GGA-PBEsol predicts that CoNiPd$_2$ (P2/m, monoclinic) has an a-axis lattice constant of 4.470 Å, a unit-cell parameter b of 2.641 Å, a lattice parameter c of 4.597 Å, a density of 10.78 g/cm³, an average nearest-neighbor distance of 2.592 Å and a lattice angle β of the conventional cell of 110.3 °.
PBE+D3(BJ) predicts that trigonal tellurium (P3$_1$21, trigonal) has an a-axis lattice constant of 4.310 Å, a lattice parameter c of 5.975 Å, a density of 6.614 g/cm³ and an average nearest-neighbor distance of 2.917 Å. In experiments on it, a = 4.457, c = 5.927 Å (trigonal (A8)) and the density is 6.25 g/cm³ (hexagonal-rhombohedral).
r²SCAN gives a sheet of WMoReS6 an a-axis lattice constant of 3.175 Å, a unit-cell parameter b of 16.79 Å, an average nearest-neighbor distance of 2.386 Å, a thickness t measured between outermost atomic centres of 3.129 Å, a minimum first-shell coordination distance d$_{min}$ of W of 2.400 Å and a longest center-to-vertex distance in the W coordination polyhedron of 2.415 Å.
PBE+D3(BJ) predicts that Bi$_2$Sc$_2$Se$_3$ (R$\bar{3}$m, rhombohedral) has an a-axis lattice constant of 3.690 Å, a lattice parameter c of 46.38 Å, a density of 6.785 g/cm³ and an average nearest-neighbor distance of 2.766 Å.
r2SCAN+D3(BJ) predicts that AlB3N4 (Imm2) (at 3 GPa) has an a-axis lattice constant of 2.621 Å, a unit-cell parameter b of 12.52 Å, a lattice parameter c of 4.677 Å, a density of 2.498 g/cm³ and an average nearest-neighbor distance of 1.490 Å.
PBE+U predicts that Cs2RbNiF6 (C2/m) has an a-axis lattice constant of 11.37 Å, a unit-cell parameter b of 6.564 Å, a lattice parameter c of 6.565 Å and a lattice angle β of the conventional cell of 125.3 °.
GGA-PBE predicts that Ag$_2$Au$_9$CuIn$_3$ (P3m1, trigonal) has an a-axis lattice constant of 4.616 Å, a lattice parameter c of 17.00 Å, a density of 12.69 g/cm³ and an average nearest-neighbor distance of 2.742 Å.
GGA-PBEsol predicts that a nanosheet of AlSe$_2$TaTe$_2$ (+1.5% uniaxial strain along a shortest lattice vector) has an a-axis lattice constant of 3.447 Å, a unit-cell parameter b of 6.726 Å, an average nearest-neighbor distance of 2.612 Å, a thickness t measured between outermost atomic centres of 3.414 Å, a minimum first-shell coordination distance d$_{min}$ of Te of 2.790 Å and a longest center-to-vertex distance in the Te coordination polyhedron of 2.877 Å.
r2SCAN+rVV10 predicts that GeS$_4$Sb$_2$ (R$\bar{3}$m, rhombohedral) (+1% biaxial strain in the (0001) plane) has an a-axis lattice constant of 3.486 Å, a lattice parameter c of 45.62 Å, a density of 4.612 g/cm³, an average nearest-neighbor distance of 2.532 Å, a minimum first-shell coordination distance d$_{min}$ of Ge of 2.432 Å and a longest center-to-vertex distance in the Ge coordination polyhedron of 2.432 Å.
GGA-PBE predicts that Cu$_4$Dy$_9$Mn$_5$ (Pmmm, orthorhombic) has an a-axis lattice constant of 3.543 Å, a unit-cell parameter b of 10.48 Å and a lattice parameter c of 10.61 Å.
GGA-PBE gives YPb2TaO6 (P4/mmm) (at 12 GPa) an a-axis lattice constant of 4.120 Å, a lattice parameter c of 8.228 Å, a density of 9.276 g/cm³ and an average nearest-neighbor distance of 2.160 Å.
PBE+D3(BJ) predicts that MoSe$_8$W$_3$ (P$\bar{6}$m2, hexagonal) (+1% biaxial strain in the (0001) plane) has an a-axis lattice constant of 3.313 Å, a lattice parameter c of 25.45 Å, a density of 8.782 g/cm³, an average nearest-neighbor distance of 2.540 Å, a minimum first-shell coordination distance d$_{min}$ of Se of 2.535 Å and a longest center-to-vertex distance in the Se coordination polyhedron of 2.542 Å.
GGA-PBE gives GeSi4C4Sn (Imm2) (+1% biaxial strain in the (001) plane) an a-axis lattice constant of 3.159 Å, a unit-cell parameter b of 18.19 Å, a lattice parameter c of 4.616 Å, a density of 4.402 g/cm³, an average nearest-neighbor distance of 2.000 Å and a minimum first-shell coordination distance d$_{min}$ of Si of 1.883 Å.
GGA-PBEsol gives Al$_3$Co$_2$Sm (P6/mmm, hexagonal) (+0.5% biaxial strain in the (0001) plane) an a-axis lattice constant of 5.409 Å, a lattice parameter c of 3.757 Å, a density of 6.091 g/cm³, an average nearest-neighbor distance of 2.556 Å, a minimum first-shell coordination distance d$_{min}$ of Co of 2.443 Å and a longest center-to-vertex distance in the Co coordination polyhedron of 2.443 Å.
GGA-PBEsol gives β-quartz silicon dioxide (+0.5% biaxial strain in the (0001) plane) an a-axis lattice constant of 5.112 Å, a lattice parameter c of 5.533 Å, a density of 2.391 g/cm³, an average nearest-neighbor distance of 1.618 Å, a minimum first-shell coordination distance d$_{min}$ of O of 1.618 Å and a longest center-to-vertex distance in the O coordination polyhedron of 1.618 Å. Experiment gives unstrained SiO2 (high quartz (hexagonal, called α in source), P6222) a density of 2.533 g/cm³ (high-temperature form). Experiment gives unstrained SiO2 (β-quartz, P6422) a = 5, c = 5.46 Å.
GGA-PBE predicts that Li$_2$O$_6$SbTa (P4/m, tetragonal) has an a-axis lattice constant of 5.410 Å, a lattice parameter c of 3.942 Å, a density of 5.939 g/cm³ and an average nearest-neighbor distance of 2.063 Å.
GGA-PBEsol predicts that Zn2STe (P3m1) has an a-axis lattice constant of 4.038 Å, a lattice parameter c of 6.646 Å, a density of 5.139 g/cm³, an average nearest-neighbor distance of 2.402 Å, a minimum first-shell coordination distance d$_{min}$ of Zn of 2.314 Å and a longest center-to-vertex distance in the Zn coordination polyhedron of 2.628 Å.
PBE+U gives FeNiW2O8 (C2/m) an a-axis lattice constant of 9.898 Å, a unit-cell parameter b of 8.904 Å, a lattice parameter c of 7.973 Å and a lattice angle β of the conventional cell of 114.6 °.
r²SCAN predicts that Ca2Au2Pb (P4/mbm) has an a-axis lattice constant of 8.021 Å, a lattice parameter c of 3.894 Å, a density of 9.032 g/cm³, an average nearest-neighbor distance of 2.961 Å, a minimum first-shell coordination distance d$_{min}$ of Au of 2.802 Å and a longest center-to-vertex distance in the Au coordination polyhedron of 3.178 Å. In experiments on it, a = 8.038, c = 3.825 Å (293 K, diffraction).
GGA-PBE predicts that AsPTa$_2$ (Imm2, orthorhombic) (+4.5% uniaxial strain along [010]) has an a-axis lattice constant of 3.328 Å, a unit-cell parameter b of 3.572 Å, a lattice parameter c of 11.41 Å, a density of 11.46 g/cm³, an average nearest-neighbor distance of 2.566 Å and a minimum first-shell coordination distance d$_{min}$ of As of 2.631 Å.
GGA-PBEsol predicts that VNb2TaO8 (Pm) has an a-axis lattice constant of 4.788 Å, a unit-cell parameter b of 2.957 Å, a lattice parameter c of 9.579 Å, a density of 6.682 g/cm³, an average nearest-neighbor distance of 1.968 Å and a lattice angle β of the conventional cell of 90.40 °.
PBE+D3(BJ) gives BiBr$_2$CuI$_2$ (P2/m, monoclinic) (at 6 GPa) an a-axis lattice constant of 6.111 Å, a unit-cell parameter b of 3.913 Å, a lattice parameter c of 6.739 Å, a density of 7.085 g/cm³, an average nearest-neighbor distance of 2.772 Å and a minimum first-shell coordination distance d$_{min}$ of I of 2.699 Å.
PBE+D3(BJ) gives MoS$_2$Se$_2$W (P$\bar{6}$m2, hexagonal) (+2% biaxial strain in the (0001) plane) an a-axis lattice constant of 3.279 Å, a lattice parameter c of 12.33 Å, a density of 7.262 g/cm³, an average nearest-neighbor distance of 2.483 Å, a minimum first-shell coordination distance d$_{min}$ of Mo of 2.430 Å and a longest center-to-vertex distance in the Mo coordination polyhedron of 2.430 Å.
GGA-PBEsol gives double perovskite strontium gallium tantalate (Fm$\bar{3}$m, cubic) an a-axis lattice constant of 7.887 Å, a density of 7.065 g/cm³ and an average nearest-neighbor distance of 2.134 Å.
rev-vdW-DF2 predicts that Ga2SbCl (P-6m2) has an a-axis lattice constant of 3.660 Å, a lattice parameter c of 19.75 Å, a density of 4.301 g/cm³ and an average nearest-neighbor distance of 2.621 Å.
GGA-PBE predicts that scandium orthoniobate (P$\bar{4}$m2, tetragonal) (at 20 GPa) has an a-axis lattice constant of 3.434 Å, a lattice parameter c of 5.010 Å, a density of 5.673 g/cm³, an average nearest-neighbor distance of 1.997 Å, a minimum first-shell coordination distance d$_{min}$ of Sc of 2.027 Å and a longest center-to-vertex distance in the Sc coordination polyhedron of 2.027 Å.
PBE+U predicts that F$_2$Mn$_3$O$_4$ (Pnnm, orthorhombic) has an a-axis lattice constant of 4.667 Å, a unit-cell parameter b of 14.05 Å and a lattice parameter c of 3.039 Å.
PBE+D3(BJ) gives gallium monosulfide (R$\bar{3}$m, rhombohedral) an a-axis lattice constant of 3.616 Å, a lattice parameter c of 23.08 Å, a density of 3.880 g/cm³, an average nearest-neighbor distance of 2.358 Å, a minimum first-shell coordination distance d$_{min}$ of S of 2.358 Å and a longest center-to-vertex distance in the S coordination polyhedron of 2.358 Å. When it is measured, a = 3.605, c = 23.45 Å (3-layer polytype, powder X-ray diffraction). When GaS (P63/mmc) is measured, the density is 3910 kg/m³.
PBE+U gives Ni$_4$O$_9$Ta$_2$ (P$\bar{3}$c1, trigonal) an a-axis lattice constant of 5.151 Å and a lattice parameter c of 14.20 Å.
GGA-PBE gives IrNiSi$_2$ (Pmn2$_1$, orthorhombic) (+3% biaxial strain in the (001) plane) an a-axis lattice constant of 3.581 Å, a unit-cell parameter b of 5.424 Å, a lattice parameter c of 5.762 Å, a density of 9.114 g/cm³, an average nearest-neighbor distance of 2.383 Å and a minimum first-shell coordination distance d$_{min}$ of Si of 2.382 Å.
r²SCAN gives Br$_2$CdP$_2$Y$_2$ (R3m, rhombohedral) (+1.5% biaxial strain in the (0001) plane) an a-axis lattice constant of 8.370 Å, a lattice parameter c of 20.73 Å, a density of 4.056 g/cm³, an average nearest-neighbor distance of 2.690 Å, a minimum first-shell coordination distance d$_{min}$ of P of 2.408 Å and a longest center-to-vertex distance in the P coordination polyhedron of 2.717 Å.
GGA-PBEsol predicts that CoMn$_2$Ni (P2/m, monoclinic) (+2.4% biaxial strain in the (001) plane) has an a-axis lattice constant of 4.286 Å, a unit-cell parameter b of 2.481 Å, a lattice parameter c of 4.217 Å, a density of 8.959 g/cm³, an average nearest-neighbor distance of 2.443 Å and a minimum first-shell coordination distance d$_{min}$ of Co of 2.443 Å.